Calculated properties

r²SCAN+D3(BJ) run on SiTe [C2], +0.5% uniaxial strain along [100] finished: volume per atom = 30.8 Å3/atom
rVV10 run on PbRuO3 [P21/m], at 6 GPa finished: volume per atom = 12.9 Å3/atom
r²SCAN run on orthorhombic CsPo [Pbam] finished: volume per atom = 48.6 Å3/atom
r²SCAN run on cubic perovskite BaBiO3, at 16 GPa finished: volume per atom = 15.1 Å3/atom; vs measured: BaBiO3 (C2/m) at ambient pressure: volume 16.51 Å³/atom (diffraction)